Calculated properties

Ag2PdO2 in Immm, no. 71, P = 2 GPa | PET-OMat-S (machine-learned potential) (remark: without LO-TO splitting) | highest zone-center phonon: 465 cm⁻¹
Ba2AsTaO6 in P4/mmm, no. 123 | MACE-MPA-0 (machine-learned potential) (remark: without LO-TO splitting) | highest zone-center phonon: 650 cm⁻¹
wurtzite SiGe in P63mc | PET-OMat-S (machine-learned potential) (remark: without LO-TO splitting) | highest zone-center phonon: 397 cm⁻¹; vs observed: Si0.5Ge0.5 (diamond-type random alloy, Fd-3m): highest zone-centre phonon = 490 cm⁻¹ (film, 300 K, Raman scattering)
3R-CuCrO2 | PBEsol (remark: not the ground state; without LO-TO splitting) | highest zone-center phonon: 681 cm⁻¹; vs observed: highest zone-centre phonon = 703 cm⁻¹ (3-layer polytype, powder, Raman)
Ti2SiGe in Pmmm, no. 47, -2.4% (100) biaxial strain | PBE (remark: without LO-TO splitting) | highest zone-center phonon: 356 cm⁻¹
LaCoO2Se in Pmm2, no. 25 | CHGNet 0.3.0 (machine-learned potential) (remark: doubtful: it relaxed to a cell whose proportions differ from the given one's by over 8%; without LO-TO splitting) | highest zone-center phonon: 496 cm⁻¹
InGaSe2 in P4/mmm | MACE-MPA-0 (machine-learned potential) (remark: without LO-TO splitting) | highest zone-center phonon: 141 cm⁻¹
Pb3ZnSe4 in R-3m, no. 166 | MACE-MPA-0 (machine-learned potential) (remark: without LO-TO splitting) | highest zone-center phonon: 166 cm⁻¹
TaSnSe4 in P-3m1 | PBE+D3(BJ) (remark: without LO-TO splitting) | highest zone-center phonon: 270 cm⁻¹
B2AsSb in P3m1, no. 156 | PBEsol (remark: without LO-TO splitting) | highest zone-center phonon: 671 cm⁻¹
tetragonal BaTiO3 in P4mm, no. 99, +3% (100) biaxial strain | LDA (remark: without LO-TO splitting) | highest zone-center phonon: 544 cm⁻¹; vs observed: unstrained BaTiO3 (tetragonal perovskite, P4mm): highest zone-centre phonon = 520 cm⁻¹ (powder, 300 K, Raman spectroscopy)
NaLiCl2 in P4/mmm, no. 123 | PBEsol (remark: without LO-TO splitting) | highest zone-center phonon: 244 cm⁻¹
full-Heusler VFe2Al, -3% [001] uniaxial strain | PET-OMat-S (machine-learned potential) (remark: without LO-TO splitting) | highest zone-center phonon: 401 cm⁻¹
LiLa2ZnTl2 in P-6m2 | MACE-MPA-0 (machine-learned potential) (remark: without LO-TO splitting) | highest zone-center phonon: 299 cm⁻¹
sinoite (Si2N2O), -1% (001) biaxial strain | PBEsol (remark: without LO-TO splitting) | highest zone-center phonon: 1069 cm⁻¹
Ru, -0.8% (10-10) biaxial strain | PET-OMat-S (machine-learned potential) (remark: without LO-TO splitting) | highest zone-center phonon: 260 cm⁻¹
Cu2NF in P-4m2 | PET-MAD-S 1.6 (machine-learned potential) (remark: without LO-TO splitting) | highest zone-center phonon: 662 cm⁻¹
TaNbO4 in Cmmm, no. 65 | PET-OMat-S (machine-learned potential) (remark: without LO-TO splitting) | highest zone-center phonon: 664 cm⁻¹
Cs5AgSe3 in P-62m, no. 189 | PET-OMat-S (machine-learned potential) (remark: without LO-TO splitting) | highest zone-center phonon: 140 cm⁻¹
L12 Fe3Pt, P = 12 GPa | MEAM (force field) (remark: without LO-TO splitting) | highest zone-center phonon: 263 cm⁻¹
TaWCo3Cu in R3m, no. 160 | MACE-MPA-0 (machine-learned potential) (remark: without LO-TO splitting) | highest zone-center phonon: 368 cm⁻¹
MoAl in Cmmm, no. 65 | r2SCAN (remark: without LO-TO splitting) | highest zone-center phonon: 368 cm⁻¹
Sr2PdMgO4 in P4/mmm, no. 123 | SevenNet-0 (machine-learned potential) (remark: without LO-TO splitting) | highest zone-center phonon: 758 cm⁻¹
CuAu-type NaBi, P = 0.5 GPa | CHGNet 0.3.0 (machine-learned potential) (remark: without LO-TO splitting) | highest zone-center phonon: 111 cm⁻¹
tetradymite-type Sb2SeTe2 in R-3m, +1.5% shear strain between [11-20] and [0001] | PBE+D3(BJ) (remark: without LO-TO splitting) | highest zone-center phonon: 180 cm⁻¹; vs observed: unstrained Sb2SeTe2 (rhombohedral tetradymite-type, R-3m): highest zone-centre phonon = 168 cm⁻¹ (300 K, polarised micro-Raman)
W2Se3Te in Pmc2_1, no. 26 | PET-OMat-S+D3(BJ) (machine-learned potential) (remark: without LO-TO splitting) | highest zone-center phonon: 292 cm⁻¹
TiNbRu2 in P4/mmm, no. 123, -1.5% [110] uniaxial strain | PET-OMat-S (machine-learned potential) (remark: without LO-TO splitting) | highest zone-center phonon: 292 cm⁻¹
C15 YAl2, P = 1 GPa | r2SCAN (remark: without LO-TO splitting) | highest zone-center phonon: 400 cm⁻¹
AlBNAs in R3m, no. 160, (10-10)-plane biaxial strain: -2.25%, cell clamped out of plane | PBEsol (remark: without LO-TO splitting) | highest zone-center phonon: 900 cm⁻¹
Rb2BrI in P4/mmm, no. 123 | PBE (remark: without LO-TO splitting) | highest zone-center phonon: 87 cm⁻¹
HfNbTiN3 in Imm2, no. 44 | PET-OMat-S (machine-learned potential) (remark: without LO-TO splitting) | highest zone-center phonon: 589 cm⁻¹
PtNiGa2 in P4/mmm | AM05 (remark: without LO-TO splitting) | highest zone-center phonon: 227 cm⁻¹